Within GGA-PBE, LiOH [R3m] (-3% uniaxial strain along [0001]) is found to have a volume per atom of 7.7 Å3/atom. Experiment gives unstrained LiOH (P4/nmm) a volume of 9.08 Å³/atom (diffraction).